Calculated properties

formula, space group, system, method, remark, result, experiment
Co3Mn3N2Ni2, "P-4m2, tetragonal", -, PET-OMat-S (machine-learned potential), -, lowest zone-center optical phonon frequency (negative if imaginary) 103.6 cm⁻¹, -
D03 Fe3Ga, Fm-3m, -, PBEsol, -, lowest zone-center optical phonon frequency (negative if imaginary) 214.0 cm⁻¹, -
AgMgScTl, "F-43m, cubic", -, PBE, -, lowest zone-center optical phonon frequency (negative if imaginary) 77.44 cm⁻¹, -
CdZnS2, R3m, on the lattice of CdZnSe2, PET-MAD-S 1.6 (machine-learned potential), -, lowest zone-center optical phonon frequency (negative if imaginary) 61.16 cm⁻¹, -
CuPt-ordered In0.5Ga0.5Sb, -, -, LDA, -, lowest zone-center optical phonon frequency (negative if imaginary) 36.19 cm⁻¹, -
ordered MoS0.25SeTe0.75, "P3m1, trigonal", +2% (0001) biaxial strain, r²SCAN+rVV10, -, lowest zone-center optical phonon frequency (negative if imaginary) 15.93 cm⁻¹, -
HgIn, "R-3m, rhombohedral", +2.4% (0001) biaxial strain, r2SCAN, "doubtful: the k-mesh, or the interpolation on it, may be too coarse", lowest zone-center optical phonon frequency (negative if imaginary) 67.32 cm⁻¹, -
rock-salt TiN, Fm-3m, "+3% biaxial strain in the (001) plane, other dimensions held", GFN1-xTB (tight binding), -, lowest zone-center optical phonon frequency (negative if imaginary) 214.3 cm⁻¹, -
KLaTiO4, P4/nmm, at 5 GPa, PBEsol, -, lowest zone-center optical phonon frequency (negative if imaginary) 65.66 cm⁻¹; one-third of the trace of the high-frequency dielectric tensor 4.619; orientationally averaged refractive index in the long-wavelength limit 2.149; birefringence (ne − no) -0.117, -
beta-trisilicon tetranitride, -, -, PBE, -, lowest zone-center optical phonon frequency (negative if imaginary) 176.6 cm⁻¹; one-third of the trace of the high-frequency dielectric tensor 4.281, electronic permittivity 4
TaW, "Cmmm, orthorhombic", -2.4% (100) biaxial strain, CHGNet 0.3.0 (machine-learned potential), -, lowest zone-center optical phonon frequency (negative if imaginary) 52.17 cm⁻¹, -
InGaAlP3, Imm2, -, PBE+D3(BJ), -, lowest zone-center optical phonon frequency (negative if imaginary) 76.57 cm⁻¹, -
N4PbSi2, "I-42d, tetragonal", -, MACE-MPA-0 (machine-learned potential), -, lowest zone-center optical phonon frequency (negative if imaginary) 80.34 cm⁻¹, -
Zn5HgSTe5, Cm, -, Stillinger-Weber (force field), -, lowest zone-center optical phonon frequency (negative if imaginary) 44.76 cm⁻¹, -
strontium nitride iodide, "R-3m, rhombohedral", -, PBE, -, lowest zone-center optical phonon frequency (negative if imaginary) 60.30 cm⁻¹; one-third of the trace of the high-frequency dielectric tensor 5.536; orientationally averaged refractive index in the long-wavelength limit 2.353, -
SiGe, Ama2, -0.8% uniaxial strain along [100], Tersoff (force field), -, lowest zone-center optical phonon frequency (negative if imaginary) 126.0 cm⁻¹, -
Ta2O5, Cmmm, -0.8% biaxial strain in the (001) plane, PET-OMAD-S (machine-learned potential), -, lowest zone-center optical phonon frequency (negative if imaginary) -27.58 cm⁻¹, -
pyrite-type magnesium ditelluride, -, +3% (111) biaxial strain, PBEsol, -, lowest zone-center optical phonon frequency (negative if imaginary) 51.92 cm⁻¹, -
LiNbO3-type magnesium metasilicate, -, +1.2% (0001) biaxial strain, PBE, -, lowest zone-center optical phonon frequency (negative if imaginary) 260.8 cm⁻¹; one-third of the trace of the high-frequency dielectric tensor 3.405; orientationally averaged refractive index in the long-wavelength limit 1.845; birefringence (ne − no) 0.003, "unstrained MgSiO3 (enstatite (orthorhombic), Pbca): size of the birefringence 0.009; unstrained MgSiO3 (Pbca): electronic permittivity 2.69 (along b, 60 K, polarised infrared reflectance); unstrained MgSiO3 (enstatite): refractive index 1.65 (approximate average index)"
CCa2Na4S2, "P4/mmm, tetragonal", -, PET-OMat-S (machine-learned potential), -, lowest zone-center optical phonon frequency (negative if imaginary) -95.85 cm⁻¹, -
NiPt3Si4, "Cmc2_1, orthorhombic", -, SevenNet-0 (machine-learned potential), -, lowest zone-center optical phonon frequency (negative if imaginary) 39.27 cm⁻¹, -
NbVC2, P4/mmm, -, MACE-MPA-0 (machine-learned potential), -, lowest zone-center optical phonon frequency (negative if imaginary) 178.2 cm⁻¹, -
rock-salt lanthanum monoarsenide, "Fm-3m, cubic", -1.2% (001) biaxial strain, PBE+D3(BJ), -, lowest zone-center optical phonon frequency (negative if imaginary) 129.9 cm⁻¹, -
HfVTi2O8, P2, -, MACE-MPA-0 (machine-learned potential), -, lowest zone-center optical phonon frequency (negative if imaginary) -167.4 cm⁻¹, -
nickel dibromide, "R-3m, rhombohedral", +0.8% (0001) biaxial strain, PBE+D3(BJ), -, lowest zone-center optical phonon frequency (negative if imaginary) 103.1 cm⁻¹, -
ordered Mg0.5Zn0.5O, "P3m1, trigonal", shear strain of +1.5% between the [1-100] and [11-20] directions, rigid-ion Morse (force field), -, lowest zone-center optical phonon frequency (negative if imaginary) 133.7 cm⁻¹, -
ordered In0.8Al0.2N, "R3m, rhombohedral", -, PET-OMAD-S (machine-learned potential), -, lowest zone-center optical phonon frequency (negative if imaginary) 52.76 cm⁻¹, -
Ge3Si2Sn, "Imm2, orthorhombic", -1% uniaxial strain parallel to [010], GFN1-xTB (tight binding), -, lowest zone-center optical phonon frequency (negative if imaginary) 50.90 cm⁻¹, -
AuTe2Tl, "I-4m2, tetragonal", -2.25% (001) biaxial strain, PBEsol, -, lowest zone-center optical phonon frequency (negative if imaginary) 40.48 cm⁻¹, -
ordered Si0.625Ge0.375, "P-43m, cubic", -0.75% uniaxial strain parallel to [110], SevenNet-0 (machine-learned potential), -, lowest zone-center optical phonon frequency (negative if imaginary) 117.6 cm⁻¹, -
Cu2Ni, "I4/mmm, tetragonal", -, PET-MAD-S 1.6 (machine-learned potential), -, lowest zone-center optical phonon frequency (negative if imaginary) 156.9 cm⁻¹, -
cristobalite-type boron orthophosphate, "I-4, tetragonal", -0.5% uniaxial strain parallel to [110], r2SCAN, -, lowest zone-center optical phonon frequency (negative if imaginary) 239.2 cm⁻¹; one-third of the trace of the high-frequency dielectric tensor 2.534; orientationally averaged refractive index in the long-wavelength limit 1.592, "unstrained BPO4 (high-cristobalite type, I-4): refractive index 1.597 (at 589 nm, mean index); unstrained BPO4 (tetragonal I-4): electronic permittivity 2.7 (single crystal, in the basal plane, 300 K, FTIR reflectivity)"